DFT results

Q: What does MACE-MPA-0 (machine-learned potential) give for cubic ReO3 (Pm-3m) (+2% uniaxial strain along [001])?
A: The volume per atom is 13.9 Å3/atom.
As measured, unstrained ReO3 (Pm-3m) has a volume of 13.02 Å³/atom (diffraction).

Task: estimate the LDA result for WZ InAs (remark: doubtful).
Answer: elastic stiffness coefficient c44 21.99 GPa, VRH Poisson's ratio 0.311, calculated Vickers hardness (empirical relation) 3.886 GPa, isotropic aggregate VP 4.055 km/s, transverse elastic wave velocity in the polycrystal 2.124 km/s and Debye temperature from elastic constants 234.0 K
When InAs (F-43m) is measured, the Poisson's ratio is 0.3, the longitudinal speed of sound is 4.2 km/s, the transverse speed of sound is 2.35 km/s and the Debye temperature is 262 K. When InAs (sphalerite, F-43m) is measured, the Vickers hardness is 3.3 GPa.

Task: estimate the SevenNet-0 (machine-learned potential) result for Tl2TeCl6 (Fm-3m) (-0.75% biaxial strain in the (001) plane).
Answer: E_strain 0.158 meV per atom and mean in-plane stress (negative in compression) -0.111 GPa

Task: estimate the PET-OMAD-S+D3(BJ) (machine-learned potential) result for Ge5SiN8 (I-4) (remark: without LO-TO splitting).
Answer: highest Γ-point phonon frequency 879 cm⁻¹

Task: estimate the GW (G₀W₀@PBE) result for rhombohedral BiTlSeTe (R3m) (-2% equibiaxial strain in (0001)).
Answer: calculated direct band gap 0.549 eV

Task: estimate the PBEsol result for half-Heusler FeTaSb.
Answer: ε(0) 35.6

Q: What does PET-OMAD-S (machine-learned potential) give for orthorhombic Ti3NbGe4 (Pmmm)?
A: The volume per atom is 15.8 Å3/atom.

Q: What does PET-OMat-S (machine-learned potential) give for monoclinic CuNiTi2 (P21/m)?
A: The E_form is -0.25 eV atom⁻¹.

Q: What does PET-OMat-S (machine-learned potential) give for MnFePtNi5 (P4/mmm) (-3% biaxial strain in the (100) plane, other dimensions held)?
A: The E_strain is 24.16 meV per atom and the mean in-plane stress (negative in compression) is -13.64 GPa.

Task: estimate the PBE result for TaW (Cmmm).
Answer: transverse elastic wave velocity in the polycrystal 2.067 km/s and Debye temperature from elastic constants 269.2 K

Q: What does PET-OMat-S (machine-learned potential) give for Hf5N5O2 (C2/m) (-0.8% biaxial strain in the (001) plane)?
A: The volume per atom is 11.6 Å3/atom.

Q: What does PBE0@PBE give for hexagonal NbNaSe2 (P63/mmc) (-1.2% equibiaxial strain in (0001))?
A: The calculated direct band gap is 2.332 eV.

Q: What does PBEsol give for wurtzite ZnTe (P63mc) (ε_biax = +3% in the (0001) plane, all other strains zero) (remark: doubtful)?
A: The ε(0) is 12.0.
Experiment gives unstrained ZnTe (phase not stated) a static permittivity of 10.1 (low frequency).

Task: estimate the PBEsol result for ScBi2FeO6 (R3) (+1.2% uniaxial strain along [0001]).
Answer: max. atomic spin moment ms 3.939 μ_B, E_strain 0.515 meV per atom and σ_uniaxial (tensile > 0) 1.367 GPa

Q: What does r2SCAN give for SiGe (P21/m) (+2.4% biaxial strain in the (001) plane)?
A: The hole eff. mass (directional harmonic avg.) is 0.144 m_e, the E_strain is 14.93 meV per atom and the mean in-plane stress (negative in compression) is 4.430 GPa.

Q: What does PBE+D3(BJ) give for trigonal ordered MoS1.5Se0.5 (P3m1) (under +1.2% shear between [11-20] and [0001]) (remark: without LO-TO splitting)?
A: The highest Γ-point phonon frequency is 462 cm⁻¹.